Volume: calculated and measured

C2H4N4S (P21/c): calculated: r2SCAN+rVV10 9.81 Å³/atom | experiment: 10.24 Å³/atom (100 K, diffraction); 10.84 Å³/atom (298 K, diffraction)
Ir2Zn2B (Cmcm): calculated: r²SCAN 12.65 Å³/atom | experiment: 12.73 Å³/atom (diffraction)
delafossite NdCuO2: calculated: PBE 17.2 Å³/atom; optB86b-vdW 17.22 Å³/atom; MACE-MPA-0 (machine-learned potential) 17.55 Å³/atom; r²SCAN 17.23 Å³/atom | experiment: 16.99 Å³/atom (diffraction)
C5H7O2Tl (Iba2): calculated: r2SCAN+rVV10 9.89 Å³/atom | experiment: 10.48 Å³/atom (223 K, diffraction)
Rb2UF6 (Cmcm): calculated: r²SCAN 17.66 Å³/atom; r2SCAN+U 17.69 Å³/atom | experiment: 17.70 Å³/atom (diffraction)
Ba5Si8O21 (C2/c): calculated: r2SCAN0 15.53 Å³/atom; PBE0 15.8 Å³/atom; r²SCAN 15.69 Å³/atom; r2SCAN+rVV10 15.41 Å³/atom | experiment: 15.52 Å³/atom (diffraction)
PtC2O4N3H8Cl2 (P-1): calculated: r2SCAN+rVV10 11.13 Å³/atom | experiment: 10.68 Å³/atom (293 K, diffraction)
Ce3Ni6Si2 (Im-3m): calculated: r²SCAN 15.33 Å³/atom | experiment: 15.80 Å³/atom (diffraction)